DFT results

According to MEAM (force field), MnFe2CoNi8 (Pmm2) (+1.2% uniaxial strain along [010]) has an energy relative to the unstrained cell of 0.862 meV/atom and a uniaxial stress, positive in tension of 2.051 GPa. When MgTe (F-43m) at ambient pressure is measured, the band gap is 3.6 eV. At the r2SCAN+SOC level, zinc-blende MgTe (at 3 GPa) shows a calculated smallest direct gap of 3.188 eV. According to PBE, ordered Hf0.25Zr0.75O2 (I-42m) has a volume of 11.4 Å³ per atom. According to PET-OMAD-S (machine-learned potential), BaYAs (I4/mmm) has a volume of 27.3 Å³ per atom. According to LDA, Si6C5Ge (P3m1) (at 4.5 GPa) has a density of states within about 0.4 eV of the Fermi level of 0.139 states/eV per atom. At the r²SCAN level, Ag2CuAl (P3m1) (at 2.5 GPa) shows a volume of 15.1 Å³ per atom. At the PBE level, WGa2B2 (Imm2) (-0.8% biaxial strain in the (100) plane) shows an energy relative to the unstrained cell of 1.814 meV/atom and a mean in-plane stress, positive in tension of -2.785 GPa. According to r²SCAN, Zr2N (P4_2/mnm) (on the lattice of Ti2N) has a density of states within about 0.2 eV of the Fermi level of 0.483 states/eV per atom. According to PBEsol, LaMnO3 (Pnma) has a magnetic moment of 0.77 μB per atom. At the PBE level, Ba2PbSn3O9 (P4/mmm) (+2.4% shear strain between [100] and [001]) shows a calculated band gap of 0.64 eV. According to rev-vdW-DF2, CdSiSe2 (P-6m2) (-2% uniaxial strain along [0001]) has a density of states within about 0.2 eV of the Fermi level of 0.253 states/eV per atom, an energy relative to the unstrained cell of 2.151 meV/atom and a uniaxial stress, positive in tension of -1.218 GPa. At the rSCAN level, Zr3NbC4 (R-3m) shows a density of states within about 0.2 eV of the Fermi level of 0.249 states/eV per atom. According to GFN1-xTB (tight binding), ordered Ge0.2Si0.8C (Cm) has a volume of 11.5 Å³ per atom. According to LDA, Cu2BiGaO4 (P-3m1) has a formation energy of -1.17 eV per atom. At the PBEsol level, Zr5Al2C3 (R-3m) shows a formation energy of -0.77 eV per atom. At the vdW-DF-cx level, Li2TaNbO6 (R3) (-0.75% biaxial strain in the (11-20) plane) shows a hole mass (harmonic mean over directions) of 2.086 m_e. At the PBEsol level, TiMo3CN3 (P3m1) shows a density of states within about 0.2 eV of the Fermi level of 0.310 states/eV per atom. According to r²SCAN, B2 AuZn (Pm-3m) has a density of states within about 0.2 eV of the Fermi level of 0.226 states/eV per atom. At the r²SCAN level, Cd2ZnSeTe2 (Imm2) (+3% biaxial strain in the (100) plane) shows a longest distance from Se to its first shell of neighbours of 2.731 Å and a strain normal to the (100) plane of -2.388 %. When unstrained CaCl2 (Pnnm) is measured, the band gap is 10.5 eV (single crystal, XPS and quantum yield). According to GW (G0W0@PBE), CaCl2 (Fm-3m) (+3.38% shear strain between [110] and [001]) has a calculated band gap of 7.59 eV. According to MS2, a 2D slab of PbBr2 has an ionization energy of 7.11 eV. At the WC level, SnSi2O6 (C2) shows a calculated smallest direct gap of 3.272 eV. According to PBE, Sn2GeSiO8 (C2) has a volume of 17.6 Å³ per atom. At the r²SCAN level, face-centered cubic Pb shows a density of states within about 0.2 eV of the Fermi level of 0.484 states/eV per atom and a mean Fermi velocity of 14.62 10⁵ m/s.